First-principles data

We ran PBE on MgS (space group P3m1) (+1% biaxial strain in the (0001) plane) and found that its volume is 23.4 Å³ per atom. Experiment gives unstrained MgS (Fm-3m) a volume of 17.61 Å³/atom (diffraction).
We ran MACE-MPA-0 (machine-learned potential) on Sc2GaAl3N6 (space group Cm) and found that its bulk modulus is 154 GPa.
We ran vdW-DF on tetragonal Pt2Si and found that its density of states within about 0.2 eV of the Fermi level is 0.257 states/eV per atom and its mean Fermi velocity is 10.52 10⁵ m/s.
When 3C-SiC is calculated with LDA (remark: doubtful: it includes the strain energy of another functional's geometry), the energy relative to the P3m1 structure is -0.21 meV/atom.